Measurements on TlSe (I4/mcm) find a volume of 28.02 Å³/atom (diffraction). tetragonal TlSe in I4/mcm was studied in r2SCAN-L, where its V/N equals 29.7 Å³ per atom.
Within vdW-DF2, KEuGeS4 in P21 is found to have a length of lattice vector a of 6.885 Å, a lattice parameter b of 6.917 Å, a c-axis length of 8.688 Å and a β angle of 107.53 deg.
Experimentally, TiCl2 (P-3m1) has a = 3.561, c = 5.875 Å. CdI2-type titanium(II) chloride was studied in PBEsol, where its length of lattice vector a equals 3.214 Å and its c-axis length equals 6.795 Å.
In the lab, La3S4 (I-43d) shows a volume of 23.76 Å³/atom (diffraction). Within rVV10, Th3P4-type La3S4 is found to have a V/N of 24.4 Å³ per atom.
K2PdSe10 in Pbam, orthorhombic was studied in PBEsol, where its formation energy from the elements equals -0.38 eV atom⁻¹.
When BiOCl (P4/nmm) is measured, the smallest direct gap is 3.5 eV (298 K, optical absorption). tetragonal BiOCl in P4/nmm was studied in HSE06, where its calculated E_g (direct) equals 4.28 eV.
Experiment gives Ni (Fm-3m) a = 3.524 Å (fcc). Within vdW-DF2, fcc nickel is found to have a length of lattice vector a of 3.614 Å.
In experiments on PbS (Fm-3m), the shear modulus is 31.9 GPa (galena, 298 K, Voigt-Reuss-Hill average), the Young's modulus is 70.4 GPa (ultrasonic pulse echo), the Poisson's ratio is 0.28 (galena, isotropic mean value for mineral), the C11 is 127 GPa (rock salt, 300 K) and the C12 is 29.8 GPa (galena, single crystal, 298 K). galena (PbS) in Fm-3m was studied in PBE, where its isotropic modulus of rigidity equals 30.3 GPa, its polycrystalline elastic modulus E equals 76.3 GPa, its ν_iso equals 0.260, its elastic stiffness constant C11 equals 125 GPa, its elastic stiffness constant C12 equals 16.9 GPa and its elastic stiffness constant C13 equals 16.9 GPa.
In experiments on LuPt3 (Pm-3m), the volume is 16.33 Å³/atom (diffraction). L12 LuPt3 in Pm-3m, cubic was studied in PET-OMat (a learned potential that was trained on PBE), at its own relaxed structure and not DFT's, where its V/N equals 16.9 Å³ per atom.
When InPS4 (I-4) is measured, the band gap is 3.44 eV. Within r2SCANh, InPS4 in I-4 (on the r2SCAN structure) is found to have a calculated energy gap of 3.50 eV.
Experimentally, Mn2SiO4 (Pnma) has a shear modulus of 54 GPa (olivine, single crystal, 298 K, isotropic average) and a Poisson's ratio of 0.315 (300 K, isotropic aggregate average, from elastic constants). tephroite (manganese(II) orthosilicate) was studied in r2SCAN+rVV10, where its isotropic modulus of rigidity equals 51.9 GPa, its polycrystalline elastic modulus E equals 138 GPa, its ν_iso equals 0.329, its elastic stiffness constant C11 equals 165 GPa, its elastic stiffness constant C12 equals 98.0 GPa and its elastic stiffness constant C13 equals 91.9 GPa.
When TiAu2 (I4/mmm) is measured, a = 3.419, c = 8.514 Å (C11b). TiAu2 in I4/mmm, tetragonal was studied in r2SCAN+D3, where its length of lattice vector a equals 3.411 Å and its c-axis length equals 8.542 Å.
Within PBE, SmCrO3 in Pnma (remark: 4f moments left out) is found to have a site-resolved spin magnetic moment of Cr of 2.25 Bohr magnetons.
CeRu4P12 in Im-3, cubic was studied in PBE+D3, where its formation energy from the elements equals -0.78 eV atom⁻¹.
Experimentally, GeSe (Pnma) has a volume of 22.57 Å³/atom (diffraction). Within vdW-DF-cx, α-germanium monoselenide is found to have a V/N of 22.4 Å³ per atom.
As measured, GdFe2 (Fd-3m) has a saturation moment per atom of 1.2 μB (C15 Laves (MgCu2 type)). C15 GdFe2 in Fd-3m, cubic was studied in r2SCAN, where its magnetization M equals 1.12 μ_B/atom.
Within AM05, AuIn2 in Fm-3m is found to have a K_0 of 66 GPa.
When Sr3Ti2O7 (I4/mmm) is measured, a = 3.9, c = 20.38 Å (Sr3Ti2O7 type). Ruddlesden–Popper Sr3Ti2O7 in I4/mmm was studied in r2SCAN, where its c-axis length equals 20.342 Å.
In the lab, Ba2YInSe5 (Cmc21) shows a volume of 29.37 Å³/atom (153 K, diffraction). Ba2YInSe5 in Cmc2_1, orthorhombic was studied in PBE, where its V/N equals 30.8 Å³ per atom.
Pb5S2I6 in C2/m, monoclinic was studied in RPBE (remark: it relaxed far from the starting structure), where its formation energy from the elements equals -0.62 eV atom⁻¹.
When UB2 (P6/mmm) is measured, a = 3.136, c = 3.988 Å (AlB2 type). Within optB88-vdW, UB2 in P6/mmm is found to have a length of lattice vector a of 3.091 Å and a c-axis length of 4.057 Å.
Measurements on KCuF3 (I4/mcm) find a = 5.855, c = 7.85 Å (tetragonal distorted perovskite, 298 K, larger tetragonal cell, X-ray powder diffraction). Within r2SCAN+rVV10, perovskite potassium copper trifluoride in I4/mcm, tetragonal is found to have a length of lattice vector a of 5.778 Å and a c-axis length of 7.793 Å.
Within LDA, Cu2NiSn in Fm-3m, cubic is found to have a magnetization M of 0.00 μ_B/atom.
As measured, HoN (Fm-3m) has a smallest direct gap of 1.48 eV (film, optical spectroscopy). holmium mononitride (HoN) in Fm-3m, cubic (structure relaxed at the r²SCAN level) was studied in DD-r2SCANH (remark: 4f levels left out), where its calculated energy gap equals 0.92 eV.
When LaFe4Sb12 (Im-3) is measured, the shear modulus is 57 GPa (skutterudite, 298 K, 99% dense), the Young's modulus is 141 GPa (ultrasound and nanoindentation) and the Poisson's ratio is 0.23 (skutterudite, 298 K, 99% dense). LaFe4Sb12 in Im-3 was studied in rVV10, where its isotropic modulus of rigidity equals 53.4 GPa, its polycrystalline elastic modulus E equals 131 GPa, its ν_iso equals 0.228, its elastic stiffness constant C11 equals 176 GPa, its elastic stiffness constant C12 equals 32.6 GPa and its elastic stiffness constant C13 equals 32.6 GPa.
delafossite silver indium oxide was studied in r2SCAN, where its formation energy from the elements equals -1.24 eV atom⁻¹.
In experiments on LiTi2O4 (Fd-3m), the highest zone-centre phonon is 625.4 cm⁻¹ (film, 294 K, polarised Raman scattering). Within optB88-vdW, LiTi2O4 spinel (remark: without LO-TO splitting) is found to have a highest phonon wavenumber at q = 0 (without LO–TO splitting) of 623 cm⁻¹.
Within LDA, La3Si2 in P4/mbm, tetragonal is found to have a magnetization M of 0.00 μ_B/atom.
In experiments on Dy2O3 (Ia-3), the volume is 15.01 Å³/atom (diffraction). Within optB88-vdW, dysprosium(III) oxide (Dy2O3) in Ia-3, cubic is found to have a V/N of 15.1 Å³ per atom.
As measured, SrWO4 (I41/a) has a = 5.4 Å (tetragonal). scheelite-type strontium tungsten oxide was studied in rVV10, where its length of lattice vector a equals 5.465 Å and its c-axis length equals 12.017 Å.
Experiment gives Al2O3 (R-3c) a shear modulus of 163 GPa (corundum, polycrystal, 298 K), a Young's modulus of 379 GPa (sapphire, single crystal), a Poisson's ratio of 0.26 (hexagonal, ceramic), a C11 of 497.35 GPa (trigonal, single crystal, 300 K), a C12 of 163 GPa (corundum, single crystal, adiabatic) and a C13 of 116 GPa (trigonal (rhombohedral), single crystal). corundum (aluminium oxide) was studied in r2SCAN+D4, where its isotropic modulus of rigidity equals 168 GPa, its polycrystalline elastic modulus E equals 414 GPa, its ν_iso equals 0.235, its elastic stiffness constant C11 equals 507 GPa, its elastic stiffness constant C12 equals 165 GPa and its elastic stiffness constant C13 equals 122 GPa.
As measured, Pb3(B3O7)(NO3) (Pnma) has a volume of 13.46 Å³/atom (293 K, diffraction). Pb3(B3O7)(NO3) in Pnma was studied in revPBE (remark: it relaxed far from the starting structure), where its V/N equals 15.5 Å³ per atom.